Simulation summary

Compound	Space group	System	Theory	Mean atomic volume [A^3/atom]	experiment
Co2SrP4	Fddd, orthorhombic	-	DFT-PBE	16.6	-
tin(II) oxide	Cmce, orthorhombic	-	r2SCAN+rVV10	17.4	SnO (P4/nmm): volume 17.48 Å³/atom (diffraction)
C15 LaMg2	-	-	PET-OMAD-S (machine-learned potential)	27.3	volume 28.27 Å³/atom (diffraction)
B2PSb	P3m1, trigonal	-	DFT-PBE	15.0	-
Cu4NaS3	P4/mmm, tetragonal	-	PET-OMat-S (machine-learned potential)	16.5	-
W4Ti3	Fmmm, orthorhombic	-1.6% uniaxial strain along [001]	EAM (force field)	16.5	-
SnGe2Te3	P4/mmm	-	DFT-PBEsol	27.7	-
spinel cadmium gallium oxide	Fd-3m, cubic	-1% uniaxial strain along [110]	GFN1-xTB (tight binding)	12.2	-
InScN2	P4/mmm, tetragonal	+0.5% uniaxial strain along [110]	DFT (LDA)	11.7	-
rutile SnO2	P42/mnm	-0.75% uniaxial strain along [001]	revPBE	13.2	unstrained SnO2 (P42/mnm): volume 11.92 Å³/atom (diffraction)
4H-SiC	P63mc	-1% uniaxial strain along [11-20]	MACE-MPA-0 (machine-learned potential)	10.5	unstrained SiC (R3m): volume 10.35 Å³/atom (diffraction)
Be4SeS3	P-43m, cubic	-	PET-OMat-S (machine-learned potential)	15.2	-